r²SCAN gives Rb2NbCl6 in #225 a density ρ of 3.126 g/cm3, a mean nearest-neighbour distance of 2.668 Å, a lattice constant a of 10.04 Å and a mean distance between the Cl site and its first-shell neighbors of 2.416 Å. As measured, it has a = 10.074 Å (300 K, powder X-ray diffraction).
r2SCAN+D3(BJ) gives SnP2O6F2 in #147 a calculated electronic band gap of 5.44 eV.
GGA-PBEsol predicts that CaAgSn2 in #129 (in the CaAgBi2 lattice) has a compression modulus of 31 GPa.
GGA-PBEsol predicts that Y3HfO in #221 has a D(E) averaged from about 0.2 eV below to about 0.2 eV above EF of 1.139 states/eV per atom, a G_Hill of 39.19 GPa, an isotropic Young's modulus in the Voigt–Reuss–Hill (VRH) scheme of 101.7 GPa, an elastic stiffness constant C11 of 111.4 GPa, an elastic stiffness constant C12 of 69.87 GPa and an elastic stiffness constant C44 of 59.91 GPa.